crystal; space group; system; theory; remark; result; expt.
rhombohedral GaBiO₃; R3c, #161; -; PBEsol; -; volume 12 Å³ per atom; -
tetragonal ordered Sc₀.₅In₀.₅N; P4/mmm, #123; ε_[110] = +0.5%, uniaxial; PBEsol; -; volume 12 Å³ per atom; -
half-Heusler BiNiLu; F4̄3m, #216; -; PBE+U; -; computed band gap 0.0 eV; -
hexagonal W₂NbCN₂; P6̄m2, #187; -; SCAN; -; computed band gap 0.0 eV; -
tetragonal NbRuSr₂O₆; I4/m, #87; +0.75% (001) biaxial strain; PBEsol+D3(BJ)-ATM; -; volume 12 Å³ per atom; -
cubic perovskite KMgF3; Pm-3m; -; HSE06@PBE; -; computed band gap 9.2 eV; -
rhombohedral ScSbSe₂Te; R3m, #160; ε_[11̄00] = +2.25%, uniaxial; PBE+D2; -; hole mass (harmonic mean over directions) 0.467 m_e; -
rhombohedral HfTi₂MnO₆; R3, #146; -; LDA; doubtful; computed band gap 0.0 eV; -
Hf5ZrN6; P-6m2; at 16 GPa; r2SCAN; -; change in volume -4.985 %; -
monoclinic ordered In₀.₅Ga₀.₅P₀.₆₂₅As₀.₃₇₅; Cm, #8; ε_[010] = +0.8%, uniaxial; SevenNet-l3i5 (machine-learned potential); -; volume 25 Å³ per atom; -
cubic GdB₆; Pm3̄m, #221; -; MACE-MPA-0 (machine-learned potential); -; volume 10 Å³ per atom; volume 9.93 Å³/atom (diffraction)
tetragonal VHfO₄; P4̄2₁m, #113; -1% (001) biaxial strain; MACE-MPA-0 (machine-learned potential); -; volume 11 Å³ per atom; -